Computed values

tetragonal Mg2TeSe (P-4m2, no. 115) was studied in HSE06, where its calculated direct gap E_g^dir equals 2.84 eV and its calculated E_g (with SOC) equals 2.58 eV.
BiPtSbO6 (P-31c) was studied in HSE06, where its calculated direct gap E_g^dir equals 2.90 eV.
orthorhombic Hf2ZrN4 (Cmcm, no. 63) was studied in HSE06, where its calculated direct gap E_g^dir equals 1.01 eV, its mass density equals 10.03 g/cm³ and its decomposition energy ΔE_d (compound minus competing phases) equals 7 meV atom⁻¹.
Within HSE06, orthorhombic ZnBe2Se3 (Imm2, no. 44) is found to have a calculated direct gap E_g^dir of 3.57 eV, a mass density of 4.69 g/cm³ and a decomposition energy ΔE_d (compound minus competing phases) of 19 meV atom⁻¹.
Within HSE06, Bi2CuSe3Cl (P21/m) is found to have a calculated direct gap E_g^dir of 0.80 eV.
Within r²SCANh, ZnGaPS (R3m) is found to have a calculated direct gap E_g^dir of 2.63 eV, a calculated E_g (with SOC) of 2.59 eV, a mass density of 4.12 g/cm³ and a decomposition energy ΔE_d (compound minus competing phases) of 23 meV atom⁻¹.
triclinic MgMn2(PO4)2F2 (P-1, no. 2) was studied in r²SCAN+U, where its calculated direct gap E_g^dir equals 1.77 eV.
Within r²SCAN, β-Sr2SiO4 is found to have a calculated direct gap E_g^dir of 5.42 eV.
Within HSE06, monoclinic SrBi2O4 (C2/m, no. 12) is found to have a calculated direct gap E_g^dir of 3.84 eV.
Within HSE06, rhombohedral RbScTe2 (R-3m, no. 166) is found to have a calculated direct gap E_g^dir of 2.28 eV, a calculated E_g (with SOC) of 1.32 eV, a mass density of 4.68 g/cm³ and a decomposition energy ΔE_d (compound minus competing phases) of -40 meV atom⁻¹.
Within HSE06, orthorhombic CdSbS2Cl (Pnma, no. 62) is found to have a calculated direct gap E_g^dir of 2.53 eV.
Within r²SCANh, monoclinic Ag2HgSiTe2Se2 (C2, no. 5) is found to have a calculated direct gap E_g^dir of 0.94 eV, a calculated E_g (with SOC) of 0.79 eV, a mass density of 6.29 g/cm³ and a decomposition energy ΔE_d (compound minus competing phases) of 60 meV atom⁻¹.
Within HSE06, PbFCl-type BaHCl is found to have a calculated direct gap E_g^dir of 4.53 eV, a mass density of 4.12 g/cm³ and a decomposition energy ΔE_d (compound minus competing phases) of -32 meV atom⁻¹. As measured, it has a density of 4.08 g/cm³ (PbClF type, 298 K).
triclinic CsSb2S4 (P-1, no. 2) was studied in HSE06+D3, where its calculated direct gap E_g^dir equals 2.22 eV, its calculated E_g (with SOC) equals 1.74 eV, its mass density equals 4.53 g/cm³ and its decomposition energy ΔE_d (compound minus competing phases) equals -20 meV atom⁻¹. Experimentally, it has an optical gap of 2.05 eV (at an unstated temperature).
orthorhombic BaBiSe3 (P2_12_12_1, no. 19) was studied in HSE06, where its calculated direct gap E_g^dir equals 1.65 eV.
Within HSE06, orthorhombic Ti3GeO8 (C222, no. 21) is found to have a calculated direct gap E_g^dir of 3.97 eV and a calculated E_g (with SOC) of 3.96 eV.
Within HSE06, monoclinic AgCdGaS3 (Cm, no. 8) is found to have a calculated direct gap E_g^dir of 1.53 eV and a calculated E_g (with SOC) of 1.50 eV.
rhombohedral Pb4SnTeS4 (R3m, no. 160) was studied in HSE06+D3, where its calculated direct gap E_g^dir equals 0.50 eV, its mass density equals 7.61 g/cm³ and its decomposition energy ΔE_d (compound minus competing phases) equals 30 meV atom⁻¹.
orthorhombic AgGeON (Pmc2_1, no. 26) was studied in HSE06, where its calculated direct gap E_g^dir equals 2.67 eV, its mass density equals 5.78 g/cm³ and its decomposition energy ΔE_d (compound minus competing phases) equals 220 meV atom⁻¹.
Within HSE06, olivine-type Mn2SiS4 (Pnma) is found to have a calculated direct gap E_g^dir of 2.52 eV.
Within HSE06, monoclinic Na2MnSnS4 (C2, no. 5) is found to have a calculated direct gap E_g^dir of 2.47 eV. In the lab, NaSn0.5Mn0.5S2 (alloy, trigonal, R-3m) shows a band gap of 0.7 eV.
Within r²SCANh, BaGe2O5 (P21/c) is found to have a calculated direct gap E_g^dir of 4.47 eV, a calculated E_g (with SOC) of 4.38 eV, a mass density of 5.34 g/cm³ and a decomposition energy ΔE_d (compound minus competing phases) of 55 meV atom⁻¹.
Within r²SCANh, Cu2CdSiSeS3 (Cm) is found to have a calculated direct gap E_g^dir of 1.97 eV, a calculated E_g (with SOC) of 1.96 eV, a mass density of 4.62 g/cm³ and a decomposition energy ΔE_d (compound minus competing phases) of 7 meV atom⁻¹.
Within HSE06, trigonal TmAgTe2 (P-3m1, no. 164) (remark: 4f levels left out) is found to have a calculated direct gap E_g^dir of 1.89 eV.